Calculated properties

trigonal Hf₂C in P-31m, constrained to the Ta₂C lattice by HSE06 (remark: without LO-TO splitting) => highest-frequency Γ mode without LO–TO splitting 713 cm^-1
tetragonal ordered Mg₀.₅Zn₀.₅Se in I-42d by r²SCAN => volume per atom 24.5 A^3/atom
cubic ordered Al₀.₇₅In₀.₂₅N in P-43m by EV93 => calculated E_gap 2.74 eV
A15 V₃Ga in Pm-3n, (001) in-plane biaxial strain of +3%, no out-of-plane cell relaxation by PET-MAD-S 1.6 (machine-learned potential) (remark: without LO-TO splitting) => highest-frequency Γ mode without LO–TO splitting 234 cm^-1
tetragonal W₂IrCo in I4/mmm by GGA-PBEsol => bulk modulus B_0 334 GPa
rhombohedral Li₃CuCl₄ in R3m by r2SCAN+SOC => volume per atom 20.0 A^3/atom
rock-salt TaC in Fm-3m, (110) in-plane biaxial strain of -1.5% by AM05 => volume per atom 10.7 A^3/atom; vs experiment: unstrained TaC (Fm-3m): volume 11.04 Å³/atom (diffraction)
ZrIrCu in Cmcm, at 20 GPa by GGA-PBEsol => volume per atom 14.7 A^3/atom